Computed values

AsCa2O7V (space group Cm), +1% uniaxial strain parallel to [100]
functional: vdW-DF-cx
calculated band gap E_g: 3.58 eV

Ba2GaTe4 (space group P2_1/m)
functional: HSE06
calculated band gap E_g: 0.00 eV

BiS5SbSn2 (space group R3m)
functional: LDA
calculated band gap E_g: 0.00 eV

Hf6N2O (space group P-31m), under 7.5 GPa
functional: r²SCAN
calculated band gap E_g: 0.00 eV

Be2Br6CsK (space group Cm), +1.5% (100) biaxial strain
functional: mBEEF
calculated band gap E_g: 5.20 eV

In2AlGaP3As (space group Cm), +1% biaxial strain in the (010) plane, other dimensions held
functional: DD-r2SCANH
calculated band gap E_g: 1.77 eV

AlAuHf (space group F-43m), +1% biaxial (001) strain at constant perpendicular cell length
functional: LDA
calculated band gap E_g: 0.62 eV

BaF8PbSn2 (space group Imm2)
functional: HSE06
calculated band gap E_g: 4.64 eV

CdO4Zn3 (space group R3m), under 3 GPa
functional: mBJ
calculated band gap E_g: 1.74 eV
measured: CdO4Zn3 (alloy, P63mc): band gap 2.46 eV (film, near-band-edge luminescence)

AgGaSSe (space group I2_12_12_1)
functional: evGW0@PBEsol
calculated band gap E_g: 1.63 eV
measured: AgGaSSe (alloy, I-42d): band gap 2.33 eV (nanostructure, UV-vis absorption edge extrapolation)

In4AsPBi2 (space group I-4)
functional: HSE06
calculated band gap E_g: 0.00 eV

AgSc3As2Se2 (space group P-4m2)
functional: rMS-RPBEl
calculated band gap E_g: 1.25 eV

MgCd2Sb2 (space group P-3m1)
functional: sX-LDA
calculated band gap E_g: 0.00 eV

cubic yttrium oxyfluoride (space group F-43m)
functional: B1WC
calculated band gap E_g: 7.40 eV
measured: YOF (R-3m): band gap 7.2 eV (powder)

AsIn4P2Te (space group Cmmm)
functional: HSE06
calculated band gap E_g: 0.00 eV

pyrochlore lutetium titanate (space group Fd-3m), under 1.5 GPa
functional: r2SCAN+D3(BJ)+SOC
calculated band gap E_g: 3.06 eV